First-principles data

Hg3SSeTe (space group P3m1) was studied in PBE, where its arithmetic mean of the Voigt and Reuss shear moduli equals 13.10 GPa, its VRH-averaged elastic modulus E equals 35.47 GPa, its c<sub>11</sub> equals 61.76 GPa, its c<sub>12</sub> equals 30.76 GPa, its c<sub>13</sub> equals 27.49 GPa and its c<sub>33</sub> equals 70.28 GPa. monoclinic Sn<sub>5</sub>MgO<sub>6</sub> (space group Pm, No. 6) was studied in TPSS, where its m<sub>e</sub>* equals 0.45 m₀. Within PW91, layered hexagonal AlN (space group P6<sub>3</sub>/mmc, No. 194) (initial space group P63/mmc) is found to have a volume of 9.9 A^3/atom. As measured, AlN (P63mc) has a volume of 10.43 Å³/atom (diffraction). W2S3Se (space group P-6m2) (P-6m2 order with 20% unlike pairs) was studied in LDA (remark: doubtful: it includes the strain energy of another functional's geometry), where its ΔH<sub>f</sub> equals -0.92 eV per atom. orthorhombic HfTiO<sub>4</sub> (space group Cmmm, No. 65) was studied in PET-MAD-S 1.6 (machine-learned potential), where its volume equals 11.5 A^3/atom. Within PBE0@PBE, triclinic Zr<sub>2</sub>Br<sub>5</sub>Cl<sub>3</sub> (space group P1, No. 1) ((010)-plane biaxial strain: +1.2%) is found to have a calculated E<sub>g</sub>^dir of 5.049 eV. Within PBEsol, GeSb2Te4 (space group I-4m2) is found to have a volume of 30.7 A^3/atom. InGaBi2 (space group R-3m) was studied in PET-MAD-S 1.6 (machine-learned potential), where its volume equals 28.4 A^3/atom. Within PBEsol, rhombohedral perovskite AlLaO<sub>3</sub> (uniaxial strain ∥ [11-20]: +2.25%, transverse dimensions constant) (remark: without LO-TO splitting) is found to have a highest optical phonon frequency at Γ of 724 1/cm. Within PBEsol, LiNbO3-type ZnGeO<sub>3</sub> (space group R3c, No. 161) ((0001)-plane biaxial strain: -1%) is found to have a volume of 9.5 A^3/atom. Within PBEsol, cubic AlRbO<sub>2</sub> (space group Fd-3m, No. 227) (remark: doubtful) is found to have a hole effective mass m<sub>h</sub>* harmonically averaged over directions of 1.701 m₀. Within RPBE, Ta (space group Im-3m) (+1.5% biaxial strain in the (001) plane) is found to have a DOS within ~0.2 eV of E<sub>F</sub> of 1.387 states/eV per atom, an average Fermi velocity of 5.655 10⁵ m/s, an elastic strain energy of 5.777 meV atom⁻¹ and a mean in-plane stress (negative in compression) of 3.062 GPa. Within PBEsol, tetragonal VWN<sub>2</sub> (space group P4/mmm, No. 123) (remark: doubtful; without LO-TO splitting) is found to have a highest optical phonon frequency at Γ of 498 1/cm. CuPt-ordered In<sub>2</sub>SbAs was studied in PBE, where its theoretical density equals 5.359 g cm⁻³, its nearest-neighbor distance averaged over all atoms equals 2.730 angstrom, its unit-cell edge length a equals 4.536 angstrom, its unit-cell parameter c equals 22.24 angstrom and its mean distance between the antimony site and the 4 closest atoms equals 2.833 angstrom. monoclinic Sn<sub>4</sub>SSe<sub>2</sub>Te (space group Pm, No. 6) (lattice fixed to that of Ge<sub>4</sub>SSe<sub>2</sub>Te) was studied in rev-vdW-DF2 (remark: doubtful), where its DOS within ~0.2 eV of E<sub>F</sub> equals 0.068 states/eV per atom. Within EAM (force field), trigonal NiCoFe (space group P3m1, No. 156) is found to have a c<sub>44</sub> of 49.00 GPa, a polycrystalline Poisson's ratio ν (Hill average) of 0.340, a polycrystalline P-wave velocity of 5.180 km s⁻¹, a transverse sound velocity v<sub>t</sub> of the polycrystalline aggregate of 2.548 km s⁻¹ and an elastic-constant Debye temperature T<sub>D</sub> of 381.1 K. As measured, NiCoFe (Fm-3m) has a Poisson's ratio of 0.35 (polycrystal). Fe3Ge (space group Pm-3m) (-0.5% uniaxial strain along [110]) was studied in PBE, where its DOS within ~0.2 eV of E<sub>F</sub> equals 0.710 states/eV per atom, its average Fermi velocity equals 2.489 10⁵ m/s, its spin polarisation in the vicinity of the Fermi level equals -62.78 % and its maximum local spin moment equals 2.141 μ_B. In the lab, unstrained Fe3Ge (Pm-3m) shows an ordered moment of 2.2 μB (for Fe, magnetization and Mossbauer spectroscopy). Within vdW-DF, tetragonal SnZrSr<sub>2</sub>O<sub>6</sub> (space group I4/m, No. 87) (under 2.5 GPa pressure) is found to have a calculated band gap of 4.23 eV. Within PBE, trigonal Ga<sub>2</sub>PAs (space group P3m1, No. 156) ([11-20]–[1-100] shear strain: +4.5%) is found to have a hole effective mass m<sub>h</sub>* harmonically averaged over directions of 0.108 m₀, an elastic strain energy of 5.631 meV atom⁻¹ and a shear stress τ of 2.067 GPa. monoclinic Ti<sub>2</sub>ZrHfO<sub>8</sub> (space group C2/m, No. 12) was studied in PBE, where its hole effective mass m<sub>h</sub>* harmonically averaged over directions equals 1.915 m₀. Within PBEsol, tetragonal TiLi<sub>4</sub>H<sub>4</sub> (space group I4/m, No. 87) (remark: doubtful) is found to have a nearest-neighbor distance averaged over all atoms of 1.924 angstrom and a unit-cell parameter c of 3.783 angstrom. Within MACE-MPA-0 (machine-learned potential), cubic TaCaO<sub>3</sub> (space group Pm-3m, No. 221) is found to have a ΔH<sub>f</sub> of -2.92 eV per atom. trigonal Se (-0.75% uniaxial deformation along [11-20]) was studied in LDA (remark: doubtful: it relaxed to a cell whose proportions differ from the given one's by over 8%), where its calculated band gap equals 0.12 eV. In the lab, unstrained Se (grey (trigonal), P3121) shows a band gap of 1.8 eV. Within r2SCAN, rhombohedral TiZrN<sub>2</sub> (space group R-3m, No. 166) ((0001)-plane biaxial strain: +1.5%) is found to have a DOS within ~0.2 eV of E<sub>F</sub> of 0.353 states/eV per atom. trigonal PbSiC<sub>2</sub> (space group P3m1, No. 156) ((10-10)-plane biaxial strain: -1.5%) was studied in LDA (remark: without LO-TO splitting), where its highest optical phonon frequency at Γ equals 837 1/cm. PbGe7 (space group P3m1) (+1.2% uniaxial strain along [1-100]) was studied in r2SCAN, where its DOS within ~0.2 eV of E<sub>F</sub> equals 0.117 states/eV per atom. Within PBE+D3(BJ), rhombohedral BiSb (space group R3m, No. 160) is found to have a volume of 32.3 A^3/atom. Within PBE, orthorhombic Al<sub>8</sub>EuLa (space group Cmmm, No. 65) is found to have a DOS within ~0.2 eV of E<sub>F</sub> of 0.534 states/eV per atom, a spin polarisation in the vicinity of the Fermi level of 13.01 % and a maximum local spin moment of 6.539 μ_B. Cd5SSe4 (space group R3m) (+1% biaxial strain in the (001) plane) was studied in MACE-MPA-0 (machine-learned potential), where its elastic strain energy equals 1.281 meV atom⁻¹ and its mean in-plane stress (negative in compression) equals 0.697 GPa. SrCoCrF7 (space group C2) was studied in PBE+U, where its net magnetic moment μ equals 0.00 μB/atom. rhombohedral Ga<sub>2</sub>Fe<sub>4</sub>NbTa (space group R-3m, No. 166) was studied in MACE-MPA-0 (machine-learned potential), where its lowest zone-center optical phonon frequency (negative if imaginary) equals 118.7 1/cm. cristobalite-like BAsO<sub>4</sub> (+3% uniaxial deformation along [110]) was studied in r2SCAN, where its calculated E<sub>g</sub>^dir equals 5.273 eV.